DFT results

Task: estimate the DFT-PBEsol result for NbTaC₂ in P6̄m2, no. 187.
Answer: ΔHf -0.4 eV per atom

Task: estimate the DFT-PBE result for NiPdCoRu in Pmmm, no. 47.
Answer: electronic DOS in a window of about ±0.2 eV centered on the Fermi energy 1.309 states/eV per atom, degree of spin polarisation around EF -17.26 % and maximum spin magnetic moment on a single atom 1.828 Bohr magnetons

Q: What does r2SCAN+D3(BJ) give for RuO₄ in C2/c, no. 15 (at 4 GPa)?
A: The conduction-band effective mass is 2.87 m0.

Task: estimate the rev-vdW-DF2 result for Pb₃SeTe₂ in P6̄m2, no. 187 (on the lattice of Ca3SeTe2).
Answer: compression modulus 69 GPa

Task: estimate the DFT-r2SCAN result for ZnMgO₂ in R3̄m, no. 166.
Answer: calculated bandgap 3.4 eV
Experiment gives ZnMgO2 (alloy, P63mc) a band gap of 4.5 eV (film).

Q: What does DFT-r2SCAN give for SnZnAu₂S₄ in I4̄, no. 82?
A: The calculated bandgap is 0.0 eV.

Q: What does DFT-PBE give for Ga₂Zn₃O₆ in R3m, no. 160?
A: The lattice parameter along the a axis is 3.239 angstrom, the c is 42.12 angstrom, the ρ is 5.618 g/cm^3, the mean nearest-neighbor separation is 1.981 angstrom, the shortest Ga–neighbor distance in the first coordination shell is 1.870 angstrom and the first-shell Ga bond distance (max.) is 2.103 angstrom.

Q: What does DFT-PBEsol give for Sn₂ScKO₆ in Pmm2, no. 25?
A: The conduction-band effective mass is 0.29 m0.

Q: What does DFT-PBE give for Ga₂YLaO₆ in R32, no. 155 (+2% uniaxial strain along [0001])?
A: The calculated smallest direct gap is 3.926 eV.

Q: What does MACE-MPA-0 (machine-learned potential) give for Co₃IrSi₄ in R3, no. 146 (-1% biaxial strain in the (0001) plane)?
A: The lowest ω_opt(Γ) (< 0 if imaginary) is 129.5 cm⁻¹.

Task: estimate the DFT-PBEsol result for ZnNb₃ in Pmm2, no. 25.
Answer: electronic DOS in a window of about ±0.2 eV centered on the Fermi energy 0.949 states/eV per atom

Q: What does DFT-PBE give for MnGeSe₃ in R3, no. 146 (remark: not the ground state)?
A: The magnetization M is 0.0 μB/atom.

Q: What does DFT-PBEsol give for HfCuLa₂S₆ in Fm3̄m, no. 225?
A: The ρ is 5.633 g/cm^3, the mean nearest-neighbor separation is 2.513 angstrom, the lattice parameter along the a axis is 9.435 angstrom and the average Hf-site bond length (6 nearest neighbors) is 2.427 angstrom.

Task: estimate the DFT-PBE result for Mg2ZnO3 in P-6m2 (-1.2% uniaxial strain along [1-100]).
Answer: lattice parameter along the a axis 3.488 angstrom, c 12.94 angstrom, ρ 3.909 g/cm^3, mean nearest-neighbor separation 2.023 angstrom, shortest Mg–neighbor distance in the first coordination shell 2.022 angstrom and first-shell Mg bond distance (max.) 2.172 angstrom

Q: What does DFT-PBEsol give for V₂CaPbO₆ in P4/mmm, no. 123 (remark: doubtful: it includes the strain energy of another functional's geometry)?
A: The ΔHf is -2.6 eV per atom.

Task: estimate the DFT-r2SCAN result for InScN₂ in Pmm2, no. 25 (remark: doubtful: it includes the strain energy of another functional's geometry).
Answer: ΔHf -1.0 eV per atom